Calculated properties

With PBEsol, we obtain for YbPt₅ (Cm, no. 8) (remark: doubtful) an electronic DOS in a window of about ±0.4 eV centered on the Fermi energy of 0.936 states/eV per atom.
With BEEF-vdW, we obtain for Y2ScZn6Al6 (Fmmm) (-2.4% uniaxial strain along [001]) an electronic DOS in a window of about ±0.4 eV centered on the Fermi energy of 0.283 states/eV per atom.
Calculations on Sr2IrGe (R3m) with r2SCAN (remark: doubtful) yield a Fermi velocity averaged over the Fermi surface of 3.568 10⁵ m/s.
Calculations on HfAuZn₄ (P6/mmm, no. 191) with TPSS yield an electronic DOS in a window of about ±0.2 eV centered on the Fermi energy of 0.354 states/eV per atom.
With rev-vdW-DF2, we obtain for GeFBr (C2/m, no. 12) (remark: doubtful) an electron band mass of 0.60 m_e.
With HSE06, we obtain for Rb₂Sb₂TeSe₃ (P1, no. 1) a calculated E_g (direct) of 2.061 eV.
Calculations on Ni₃Fe (Pmmm, no. 47) with PET-OMat-S (machine-learned potential) yield a B_0 of 179 GPa.
Calculations on LaYMgAl (P4mm, no. 99) with PET-OMat-S (machine-learned potential) (remark: without LO-TO splitting) yield a highest Γ-point phonon frequency of 212 cm⁻¹.
Calculations on IrCu₁₁ (P6̄2m, no. 189) ((112̄0)-plane biaxial strain: +3%) with r2SCAN yield an electronic DOS in a window of about ±0.4 eV centered on the Fermi energy of 0.414 states/eV per atom and an avg. in-plane stress (+ = tension) of 6.501 GPa.
Calculations on NbMo₂S₄Se₂ (P3m1, no. 156) with r2SCAN+D3(BJ) yield an a of 3.259 Å, a c-axis length of 19.27 Å, a crystal density of 5.351 g/cm^3 and an average nearest-neighbor distance ⟨d_NN⟩ of 2.467 Å.
With PBEsol, we obtain for Mg₃Cu₃As₄ (P4̄3m, no. 215) an electronic DOS in a window of about ±0.2 eV centered on the Fermi energy of 0.431 states/eV per atom.
Calculations on TiFe5 (F-43m) with SevenNet-l3i5 (machine-learned potential) yield a formation energy from the elements of -0.2 eV atom⁻¹.
Calculations on SrB₂O₄ (Cccm, no. 66) (cell parameters taken from CaB₂O₄) with PBEsol yield a photon energy at which the absorption coefficient reaches 10 μm⁻¹ of 8.783 eV, a reflectivity at 589 nm of 8.038 %, an index of refraction at 589 nm of 1.791, an extinction coefficient at 589 nm of 0.000, an index of refraction at 193 nm of 1.984 and an extinction coefficient at 193 nm of 0.055. Measurements on unstrained SrB2O4 (Pbcn) find a refractive index of 1.65 (powder, at 589 nm, middle principal value, grain immersion).
With r2SCAN, we obtain for V₂Mo₃ (R3̄m, no. 166) an a of 4.338 Å, a c-axis length of 13.45 Å, a crystal density of 8.861 g/cm^3 and an average nearest-neighbor distance ⟨d_NN⟩ of 2.652 Å.
With r2SCAN, we obtain for ZrMoSi₂C₄ (P3m1, no. 156) (P3m1 ordered phase, 40% dissimilar pairs) a calculated VBM–CBM gap of 0.0 eV.
With PBEsol, we obtain for CaIn₂Bi₂ (P6₃/mmc, no. 194) a min. optical phonon freq. at Γ (imag. as negative) of 20.36 cm⁻¹.